Calculated properties

According to rVV10, ordered Sn0.125Ge0.875O (#8) has an electron effective mass m* of 0.44 m₀. At the GLLB-SC level, a sheet of GaS shows an electron effective mass m* of 0.37 m₀. When BaSnO3 (Pm-3m) is measured, the electron mass is 0.4 m_e (film, 298 K, La-doped, epitaxial on (001) SrTiO3, from thermopower vs carrier density). According to GLLB-SC, cubic barium stannate (#221) (uniaxially strained by +1% along [001], zero transverse strain) has an electron effective mass m* of 0.22 m₀. At the LDA level, cesium hexafluorobismuthate (CsBiF6) (#148) shows an electron effective mass m* of 0.93 m₀. According to PBEsol+D3, Si2GeO6 (C222) (+2% uniaxial strain along [100], other dimensions held) has an electron effective mass m* of 1.47 m₀. According to rev-vdW-DF2, ordered W0.75Mo0.25Te2 (#25) (-1.5% (010) biaxial strain) (remark: doubtful) has an electron effective mass m* of 0.41 m₀. According to TPSS, ordered Cd0.5Hg0.25Zn0.25S (#156) (-1.6% (0001) biaxial strain) has an electron effective mass m* of 0.11 m₀. According to PBEsol, Sr4Ti3O10 (I4/mmm) (+0.8% uniaxial strain along [100]) has an electron effective mass m* of 0.60 m₀. At the PBEsol+D3(BJ) level, ordered Mg1.5Zn0.5GeO4 (#166) shows an electron effective mass m* of 0.29 m₀. According to PBEsol, W2MoO9 (#65) (+1.5% (001) biaxial strain) (remark: doubtful: the gap is so narrow that the bands may be inverted) has an electron effective mass m* of 0.23 m₀. At the r2SCAN+rVV10+SOC level, PbSb2O6 (P-31m) (+0.8% biaxial strain in the (10-10) plane) shows an electron effective mass m* of 0.41 m₀. At the PBEsol level, CdZnMn4O8 (F222) shows an electron effective mass m* of 0.92 m₀. According to PBEsol, ordered Sn0.5Ge0.5O2 (#113) (+1.5% [001]/[110] shear strain) has an electron effective mass m* of 0.19 m₀. According to GFN1-xTB (tight binding), a freestanding sheet of tungsten sulfoselenide (WSeS) (uniaxially strained by +0.75% along a shortest lattice vector) has an electron effective mass m* of 0.42 m₀. At the PBEsol level, cubic calcium titanate (#221) shows an electron effective mass m* of 0.54 m₀. According to TASK, ordered Mg0.5Zn0.5Se (#160) has an electron effective mass m* of 0.20 m₀. At the RPBE level, LiNbO3-type magnesium metasilicate (-2.4% (0001) biaxial strain) shows an electron effective mass m* of 0.46 m₀. At the PBE level, Pb5Zr3Ti2O15 (R3m) (-2.4% biaxial strain in the (0001) plane) shows an electron effective mass m* of 1.73 m₀. According to PBEsol, PbZrN2 (P4/nmm) has an electron effective mass m* of 0.20 m₀. Experiment gives BiI (C2/m) an electron mass of 0.15 m_e (2.6e+18 carriers per cm³, in the basal plane, Shubnikov-de Haas cyclotron mass). According to PBE+D3(BJ), beta-bismuth monoiodide (#12) has an electron effective mass m* of 0.15 m₀. At the GLLB-SC level, CdSnO2 (P4/nmm) (at 1 GPa) shows an electron effective mass m* of 0.52 m₀. According to PBE, CsAlSiO4 (#173) has an electron effective mass m* of 0.43 m₀. At the rev-vdW-DF2 level, a freestanding sheet of ordered W0.5Mo0.5STe (in-plane strain: +2.4%, biaxial) shows an electron effective mass m* of 0.42 m₀. At the PBE level, BaSrTiSnO6 (#216) shows an electron effective mass m* of 0.45 m₀.